Computed values

DFT-r2SCAN predicts that V5Mo2 [I4/mmm, no. 139] (P = 10 GPa) has a density of states within about 0.2 eV of the Fermi level of 1.113 states/eV per atom. DFT-PBEsol gives HfTiP [P-62m] a density of states within about 0.2 eV of the Fermi level of 0.892 states/eV per atom, a shear modulus (Hill average) of 103.6 GPa, a Young's modulus (Hill average) of 259.3 GPa, an elastic constant C11 of 297.9 GPa, an elastic constant C12 of 107.5 GPa and an elastic constant C13 of 118.1 GPa. DFT-r2SCAN predicts that Co4Ga3Ge [P4/mmm, no. 123] (uniaxial strain ∥ [110]: -0.5%) has a density of states within about 0.2 eV of the Fermi level of 0.388 states/eV per atom, a spin polarisation near the Fermi level of 27.80 %, a largest spin moment on one atom of 0.776 μB, an energy relative to the unstrained cell of 0.175 meV/atom and a uniaxial stress, positive in tension of -1.032 GPa. vdW-DF3-opt1 gives Sc3Ir2Ga [P4/mmm, no. 123] (remark: doubtful) a density of states within about 0.2 eV of the Fermi level of 0.384 states/eV per atom. DFT-r2SCAN predicts that YRu [P6_3/mmc, no. 194] has a density of states within about 0.2 eV of the Fermi level of 0.399 states/eV per atom, a mean Fermi velocity of 6.861 10⁵ m/s, a Drude plasma energy (mean over directions) of 5.361 eV, a Drude plasma energy (in the basal plane) of 2.658 eV, a Drude plasma energy (along c) of 8.490 eV and a resistivity times mean free path, ρλ (mean over directions) of 14.92 10⁻¹⁶ Ω m². DFT-PBEsol predicts that In2AgSn2 [P-3m1, no. 164] has a density of states within about 0.2 eV of the Fermi level of 0.385 states/eV per atom, a Drude plasma energy (mean over directions) of 6.684 eV, a Drude plasma energy (in the basal plane) of 6.220 eV, a Drude plasma energy (along c) of 7.527 eV, a resistivity times mean free path, ρλ (mean over directions) of 12.60 10⁻¹⁶ Ω m² and a resistivity times mean free path, ρλ (in the basal plane) of 15.04 10⁻¹⁶ Ω m². LDA+SOC gives NbTiMoS6 [P3m1, no. 156] a density of states within about 0.2 eV of the Fermi level of 0.505 states/eV per atom. DFT-r2SCAN gives Ca2Ge3 [C2/m, no. 12] a density of states within about 0.2 eV of the Fermi level of 0.488 states/eV per atom. AM05 predicts that TaHfMo2P4 [Amm2, no. 38] has a density of states within about 0.2 eV of the Fermi level of 0.302 states/eV per atom. DFT-HSE06 predicts that VRuO4 [Cmmm, no. 65] (keeping the TaRuO4 lattice) has a density of states within about 0.2 eV of the Fermi level of 0.057 states/eV per atom, a spin polarisation near the Fermi level of -99.99 % and a largest spin moment on one atom of 1.449 μB. r²SCAN+SOC gives TaW2MoAs4 [Amm2, no. 38] a density of states within about 0.2 eV of the Fermi level of 0.379 states/eV per atom. DFT-HSE06 gives ScZrCdZn [P4mm, no. 99] a density of states within about 0.2 eV of the Fermi level of 0.522 states/eV per atom and a mean Fermi velocity of 3.524 10⁵ m/s. WC gives TiNbRu2 [P4/mmm, no. 123] (+1.2% [100]/[001] shear strain) a density of states within about 0.2 eV of the Fermi level of 1.069 states/eV per atom and a mean Fermi velocity of 3.124 10⁵ m/s. HISS gives NiAu7 [Fm-3m, no. 225] (remark: doubtful: a missing or small moment may come from starting with too little spin, or none) a density of states within about 0.2 eV of the Fermi level of 0.249 states/eV per atom. DFT-HSE06 predicts that Ba2MgInZn2Ga4 [C222, no. 21] ((001) plane strained biaxially by -1.5%) (remark: doubtful) has a density of states within about 0.2 eV of the Fermi level of 0.359 states/eV per atom. r²SCAN+rVV10 predicts that Sr2Cu2NiO2Se2 [I4/mmm, no. 139] has a density of states within about 0.2 eV of the Fermi level of 0.409 states/eV per atom, a spin polarisation near the Fermi level of -44.51 % and a largest spin moment on one atom of 0.966 μB. Experimentally, it has an ordered moment of 1.31 μB (for Ni, 5 K, powder neutron diffraction). DFT (LDA) gives L21 Co2MnGa (uniaxial strain ∥ [111]: +1.5%) a density of states within about 0.2 eV of the Fermi level of 0.530 states/eV per atom, a mean Fermi velocity of 1.814 10⁵ m/s, a spin polarisation near the Fermi level of 84.29 %, a largest spin moment on one atom of 2.520 μB, an energy relative to the unstrained cell of 2.828 meV/atom and a uniaxial stress, positive in tension of 5.647 GPa. In the lab, unstrained Co2MnGa (L21, Fm-3m) shows an ordered moment of 3 μB (for Mn). mBEEF gives 2H-NbSe2 [P63/mmc] (+1.5% biaxial strain in the (0001) plane) a density of states within about 0.2 eV of the Fermi level of 0.973 states/eV per atom. SCAN+rVV10 gives Ta2VMo2 [R-3m, no. 166] a density of states within about 0.2 eV of the Fermi level of 0.749 states/eV per atom. AM05 gives Sc2Ni2Ge [Immm, no. 71] ((010) plane strained biaxially by +1%) a density of states within about 0.2 eV of the Fermi level of 0.777 states/eV per atom. DFT-HSE06 predicts that V3Mo [Cmcm, no. 63] has a density of states within about 0.2 eV of the Fermi level of 1.005 states/eV per atom. vdW-DF predicts that ScInBiO2 [I4mm, no. 107] ((001) plane strained biaxially by -2.4%) has a density of states within about 0.2 eV of the Fermi level of 0.211 states/eV per atom. BEEF-vdW gives IrNi5 [Cmmm, no. 65] ((010) plane strained biaxially by -1.5%) a density of states within about 0.2 eV of the Fermi level of 1.530 states/eV per atom, a spin polarisation near the Fermi level of -46.21 % and a largest spin moment on one atom of 0.679 μB. HSEsol+SOC gives LaIrSb [P63/mmc] a density of states within about 0.2 eV of the Fermi level of 0.836 states/eV per atom.